Calculated properties

TaS₂, 2D sheet, +1% in-plane biaxial strain by PBEsol+SOC => E_vac − E_F 5.96 eV
rock-salt PbSe (Fm-3m), +0.8% uniaxial strain along [110] by GFN1-xTB (tight binding) => E_strain 0.327 meV/atom, uniaxial tensile stress (negative in compression) 0.526 GPa
Ge₂SSe₃ (C2, #5) by HSE06+D3(BJ) => calculated E_g (direct) 2.658 eV
Fe4CoNi3 (P4mm), +2.4% biaxial strain in the (100) plane, other dimensions held by DFT-PBEsol => nearest-neighbor distance averaged over all atoms 2.437 angstrom, minimum first-shell coordination distance d_min of Fe 2.437 angstrom, distance from iron to the furthest atom in its first coordination sphere 2.631 angstrom
BC8 Ge by DFT (LDA) => lowest Γ-point phonon frequency excluding acoustic modes (imaginary reported as negative) 74.38 1/cm
Cu₄GaAsO₈ (I4̄m2, #119) by PET-OMat-S (machine-learned potential) (remark: without LO-TO splitting) => highest-frequency Γ mode without LO–TO splitting 688 1/cm
YAlN₂ (Cm, #8), Pm-ordered, unlike-pair fraction 50% by HSE06@PBE => calculated E_g 2.88 eV
rock salt HfN by DFT-PBE => c44 116.3 GPa, isotropic Poisson ratio (VRH) 0.260, longitudinal wave speed c_L in a polycrystal 5.912 km s⁻¹, transverse elastic wave velocity in the polycrystal 3.368 km s⁻¹, θ_D^el 491.6 K [measured: C44 = 150 GPa (rock salt), Poisson's ratio = 0.28 (sound velocity), Debye temperature = 291 K (NaCl type, 298 K, diffraction, X-ray Debye-Waller factors)]
SnPF (P3m1) by PBE+D3(BJ) => calculated E_g (direct) 0.900 eV
MnFeCo₆Si₈ (R3, #146) by DFT-PBEsol => formation energy per atom -0.68 eV/atom
SnWO5 (Cc), at 4 GPa by SevenNet-l3i5 (machine-learned potential) => mean atomic volume 12.1 Å^3/atom
YZn (Fm-3m) by DFT (LDA) => density of states within about 0.2 eV of the Fermi energy 1.109 states/eV per atom, avg. Fermi velocity v_F 3.293 10⁵ m/s, energy relative to the CsCl-type phase 316.6 meV/atom
Ba₂LaNbO₆ (C2/m, #12), uniaxial ε_[001] = +3%, ε_⊥ = 0 by DFT-PBE => E_strain 8.911 meV/atom, uniaxial tensile stress (negative in compression) 5.745 GPa
Mn₅NiO₈ (P1, #1) by DFT-r2SCAN => highest spin moment of any atom 4.410 μB
Na₄GeCS₆ (Cm, #8) by DFT-PBE => electron band mass 1.40 m_0
Cs₂ZrF₄I₂ (P4/mmm, #123) by DFT-PBE => formation energy per atom -2.33 eV/atom